Simulation summary

[DFT-PBEsol] Zr3Ge3N8 (R3) (remark: doubtful: it includes the strain energy of another functional's geometry): formation energy = -0.69 eV atom⁻¹
[PBE+U] MgNi2Ti2O8 (Cmce): formation energy = -2.38 eV atom⁻¹
[DFT-PBE] TaSi3C2Ge2 (No. 156) (remark: doubtful: it includes the strain energy of another functional's geometry): formation energy = 0.12 eV atom⁻¹
[DFT-PBE] 8H-ZnS (No. 186), started as P63mc (form 1): formation energy = -0.80 eV atom⁻¹ [experiment: ZnS (sphalerite, F-43m): formation enthalpy -205.98 kJ/mol (298.15 K)]
[DFT (LDA)] Ga5NAs4 (No. 160): formation energy = -0.25 eV atom⁻¹
[DFT-PBE] HgCd2Te3 (No. 21): formation energy = -0.36 eV atom⁻¹
[SevenNet-0 (machine-learned potential)] NbHfO4 (No. 65): formation energy = -2.96 eV atom⁻¹
[vdW-DF2] β-Si3N4 (P63/m), started as P63/m: formation energy = -1.17 eV atom⁻¹ [experiment: formation enthalpy -828 kJ/mol (powder, 298.15 K, fluorine combustion calorimetry)]
[DFT-r2SCAN] VCuBr2F (P2/m) (remark: doubtful: it includes the strain energy of another functional's geometry): formation energy = -1.29 eV atom⁻¹
[SevenNet-l3i5 (machine-learned potential)] GaAlY4N6 (No. 8): formation energy = -1.27 eV atom⁻¹
[DFT-r2SCAN] Zn2Hg2SnS5 (No. 44): formation energy = -0.48 eV atom⁻¹
[DFT-PBE] Hf2Ba2N3H3 (No. 115): formation energy = -0.92 eV atom⁻¹
[DFT-PBE] Hf2InGa2N5 (No. 166): formation energy = -0.65 eV atom⁻¹
[DFT-r2SCAN] TiSc2SrO6 (No. 155) (remark: doubtful: it includes the strain energy of another functional's geometry): formation energy = -3.36 eV atom⁻¹
[DFT-PBEsol] Hf6C5N (No. 164): formation energy = -1.22 eV atom⁻¹
[PET-OMat-S (machine-learned potential)] CuNi3 (No. 65): formation energy = 0.02 eV atom⁻¹